Experimentally, bulk S3Sb2 (orthorhombic stibnite, Pnma) has a band gap of 1.7 eV (single crystal, optical absorption). Calculations on a 2D form of S3Sb2 (space group P21/m) (1-layer slab) with r2SCAN+rVV10 yield a calculated band gap of 1.3 eV. With hybrid DFT (HSE06), we obtain for the (11-20) surface of Fe2PtNi (space group R-3m) (5.2 Å film) a calculated band gap of 0.0 eV. With DFT (r2SCAN), we obtain for the (100) surface plane of barium scandium arsenide BaSc2As2 (space group I4/mmm) (6.6-Å-thick slab) a calculated band gap of 0.0 eV. With PBEsol+DMFT, we obtain for a slab cut parallel to the (100) plane of Zr-Co-Sn compound Zr2Co2Sn (approximately 11 Å thick, indexed in the ordered unit cell, with Mn on the outermost Co sites) a calculated band gap of 0.0 eV. With evGW0@r2SCAN, we obtain for Cu2HgS4Si (space group I-42m) a calculated band gap of 1.1 eV. Calculations on AuClO2Sr2 (space group R-3m) with DD-RSH-CAM yield a calculated band gap of 5.5 eV. Calculations on Ti2Mn2NiRuAl2 (space group P-4m2) with DFT (PBEsol) yield a calculated band gap of 0.0 eV. With r2SCAN+D3(BJ), we obtain for the zirconium tin sulfide Zr3SnS8 (space group Cm) a calculated band gap of 0.4 eV. With HISS, we obtain for the (100) surface of Ti2Te (space group I4/mmm) (8.7 Å film) a calculated band gap of 0.0 eV. Calculations on Rb2CuAuCl6 (space group I4/mmm) with hybrid DFT (HSE06) yield a calculated band gap of 1.4 eV. Experiment gives bulk Ta (Im-3m) a band gap of 0 eV (a metal, no gap). With DFT-LDA, we obtain for the (311) surface plane of Ta (space group Im-3m) (4.5-Å-thick slab) a calculated band gap of 0.0 eV. Calculations on the (101) surface of RhPd4Zn5 (space group P4/mmm) (5.9 Å film) with HISS yield a calculated band gap of 0.0 eV.